Simulation summary

compound & space group & case & experimental value & theory & remark & result \\
\hline
Ru3OsSi4 & Im-3m & - & - & PBEsol & - & heat of formation -0.6 eV per atom \\
β-cristobalite O2Si & I-42d, tetragonal & biaxially strained by -1.5% in the (110) plane & unstrained O2Si (amorphous, fused silica): bulk modulus = 36.6 GPa & PBEsol & - & incompressibility 25 GPa \\
Br2Ca & Fm-3m, cubic & - & Br2Ca (Pnnm): volume = 32.74 Å³/atom (diffraction) & PBEsol & - & atomic volume 29 Å³ per atom \\
AlGaN2 & P3m1, trigonal & at the lattice parameters of InAlN2 & - & HSE06@PBE & - & calculated VBM–CBM gap 2.8 eV \\
L12 Pt3Sn & - & under an applied pressure of 6 GPa & - & PBEsol & - & incompressibility 263 GPa \\
B2 AlRh & Pm-3m, cubic & - & - & optB88-vdW & - & atomic volume 14 Å³ per atom \\
CNTaTi & P4/mmm, tetragonal & - & - & PBEsol & without LO-TO splitting & highest optical phonon frequency at Γ 632 cm⁻¹ \\
InN & - & biaxially strained by +1.5% in the (0001) plane & unstrained InN (P63mc): volume = 15.39 Å³/atom (diffraction) & PBEsol & - & atomic volume 16 Å³ per atom \\